Calculated properties

YTaO4 in P-4m2, at 6 GPa | GGA-PBEsol | theoretical E_g (direct) 2.806 eV [lab value: YTaO4 (C2/c) at ambient pressure: band gap = 5.0 eV (transmittance)]
TaWSe4 in C2/m, +2% uniaxial deformation along [001] | optB88-vdW (remark: doubtful) | N(E) within ~0.4 eV of E_F 0.459 states/eV per atom
Zr5Al2C3 in R-3m, +3% uniaxial strain along [11-20] | r²SCAN | N(E) within ~0.2 eV of E_F 0.279 states/eV per atom | E_strained − E_unstrained 12.27 meV/atom | uniaxial stress (tension positive) 7.693 GPa
ZrSn3Se5Te3 in P3m1 | r²SCAN (remark: doubtful: the average over energy may be far from the value at the Fermi level itself, and can even change the other way) | N(E) within ~0.4 eV of E_F 0.283 states/eV per atom
MoCu in R-3m | PW91 | N(E) within ~0.2 eV of E_F 0.749 states/eV per atom | mean Fermi velocity ⟨v_F⟩ 5.731 10⁵ m/s
AlTaO4 in C2/m, -3% biaxial strain in the (001) plane | GGA-PBEsol | E_strained − E_unstrained 29.15 meV/atom | mean in-plane stress σ_∥ (positive = tensile) -13.35 GPa
SiO2 in Pnma, at 8 GPa | PBE+D3(BJ) | density 3.460 g/cm³ | mean NN distance 1.661 angstrom | d_min(Si–any atom) 1.625 angstrom [lab value: SiO2 (phase not stated) at ambient pressure: density = 2.65 g/cm³ (crystalline)]
InGa5P6 in Cm | PET-OMat-S+D3(BJ) (machine-learned potential) | formation energy per atom -0.4 eV/atom
Mg3ZnO4 in P4/mmm, -4.5% uniaxial deformation along [001] | DFT-LDA | cell volume per atom 9 Å³/atom
Sc in R-3m | GGA-PBE | N(E) within ~0.2 eV of E_F 1.972 states/eV per atom | mean Fermi velocity ⟨v_F⟩ 1.985 10⁵ m/s | total energy relative to the hexagonal close-packed (A3) phase 14.11 meV/atom
VO2 in Pmc21, ε_biax = +4.5% in the (001) plane | DFT-LDA (remark: not the ground state) | N(E) within ~0.4 eV of E_F 0.834 states/eV per atom | largest single-site spin moment (m_max) 0.834 μB
NaBiS2 in R-3m, P = 4.5 GPa | PET-OMat-S+D3(BJ) (machine-learned potential) | cell volume per atom 21 Å³/atom
PbTi2HfO6 in R32 | r²SCAN | N(E) within ~0.2 eV of E_F 0.309 states/eV per atom | spin polarisation near the Fermi level 90.39 % | largest single-site spin moment (m_max) 0.600 μB
TmCo12B6 in R-3m | GGA-PBE | formation energy per atom -0.3 eV/atom
Ta3W2C5 in I4/mmm | GGA-PBEsol (remark: doubtful: it includes the strain energy of another functional's geometry) | formation energy per atom -0.4 eV/atom
ZrSi5N8 in I-4, lattice fixed to that of GeSi5N8 | GFN1-xTB (tight binding) (remark: without LO-TO splitting) | maximum zone-center phonon frequency (no LO-TO splitting) 887 cm-1